Calculations on SrCd$_2$As$_2$ in #164 with PBEsol (remark: without LO-TO splitting) yield a top zone-centre optical mode of 169 cm-1.
Calculations on HfNb$_3$N$_4$ in #187 with r2SCAN (remark: without LO-TO splitting) yield a top zone-centre optical mode of 650 cm-1.
In experiments on CdS (F-43m), the highest zone-centre phonon is 246 cm⁻¹ (film, 4.1 nm, 100 K, in situ resonant Raman). Calculations on CdS (cadmium sulfide) in #186 with PBEsol (remark: without LO-TO splitting) yield a top zone-centre optical mode of 297 cm-1.
Calculations on fluorite-type lanthanum dihydride in #225 (ε$_{biax}$ = +1% in the (001) plane, all other strains zero) with PET-MAD-S 1.6 (machine-learned potential) (remark: without LO-TO splitting) yield a top zone-centre optical mode of 936 cm-1.
Experiment gives unstrained BaSe (Fm-3m) a highest zone-centre phonon of 100 cm⁻¹ (infrared reflection TO mode). With PBEsol, we obtain for rock-salt barium selenide in #225 (-2% uniaxial deformation along [111]) (remark: without LO-TO splitting) a top zone-centre optical mode of 110 cm-1.
Calculations on LaMg$_2$Ge$_2$ in #164 with MACE-MPA-0 (machine-learned potential) (remark: without LO-TO splitting) yield a top zone-centre optical mode of 203 cm-1.
Calculations on CsCl-type LiAg in Pm-3m with PBEsol (remark: without LO-TO splitting) yield a top zone-centre optical mode of 339 cm-1.
With LDA, we obtain for γ-titanium aluminide (at a pressure of 6 GPa) (remark: without LO-TO splitting) a top zone-centre optical mode of 345 cm-1.
In the lab, unstrained LiZnP (F-43m) shows a highest zone-centre phonon of 363 cm⁻¹ (Raman scattering). Calculations on Nowotny–Juza lithium zinc phosphide (-0.75% uniaxial deformation along [111]) with PBEsol (remark: without LO-TO splitting) yield a top zone-centre optical mode of 391 cm-1.
Calculations on AlMo$_3$ in #123 with EAM (force field) (remark: doubtful: it relaxed to a cell whose proportions differ from the given one's by over 8%; without LO-TO splitting) yield a top zone-centre optical mode of 269 cm-1.
In the lab, unstrained GaAs (F-43m) shows a highest zone-centre phonon of 268.2 cm⁻¹ (far-infrared ellipsometry). With PET-OMAD-S (machine-learned potential), we obtain for cubic gallium arsenide (ε = +2.4% along [110], all other strain components zero) (remark: without LO-TO splitting) a top zone-centre optical mode of 251 cm-1.
Calculations on Ga3NP2 in I-4m2 (-0.75% biaxial strain in the (001) plane) with PBEsol (remark: without LO-TO splitting) yield a top zone-centre optical mode of 488 cm-1.